DFT results

rhombohedral ordered Zr$_{0.5}$Ti$_{0.5}$O$_2$ in R$\bar{3}$m, #166 by DFT-PBEsol => incompressibility 261 GPa; vs lab value: Zr0.5Ti0.5O2 (columbite-type (alpha-PbO2), disordered cations, Pbcn): bulk modulus 144 GPa (ceramic, 300 K, high-pressure x-ray diffraction)